Compound, Space group, System, Functional, Remark, Result, experiment
WMoN2, "P-6m2, hexagonal", "(11-20) surface, 5.7 Å thick", PBEsol, -, γ_surf 2.1 J/m^2, -
HgCdMgSe3, "P3m1, trigonal", "V_Mg^{0} center, cell size N_atoms = 24", r2SCAN, "doubtful: the moment doesn't fit the electron count, so bands are partly filled on this k-mesh", net spin magnetic moment per cell 1.219 μB; maximum local spin moment 0.148 μB, -
beta-triniobium octabromide, -, -, PBE, doubtful: the gap is so narrow that the bands may be crossed or inverted, theoretical bandgap 0.1 eV, "optical gap = 0.37 eV (layer-dimerized low-temperature phase, single crystal, FTIR transmission spectroscopy)"
GaBP2, "P-4m2, tetragonal", "Sn_Ga center, on 1 of 8 sublattice sites", MACE-MPA-0 (machine-learned potential), -, substitution energy E_sub 1.2 eV, -
Ga2TeSe, P3m1, "sheet, 3 layers", HSE06@PBE, -, theoretical bandgap 1.1 eV, "GaTe0.5Se0.5 (alloy, monoclinic, C2/m): band gap = 1.8 eV (nanostructure, photoluminescence)"
TaHf, "R-3m, rhombohedral", "(11-20) surface, 10.6 Å thick", PBE, -, D(E) averaged from about 0.2 eV below to about 0.2 eV above EF 1.369 states/eV per atom, -
GeSiO4, "Cmmm, orthorhombic", "(0 1 0) surface, 6.2 Å thick", PBE, -, average nearest-neighbour interatomic distance 1.801 Å; geometric slab thickness excluding atomic radii 5.655 Å; closest atom–atom distance 1.705 Å, -
In2Al3As5, Imm2, -, MACE-MPA-0 (machine-learned potential), -, volume 26 Å^3/atom, -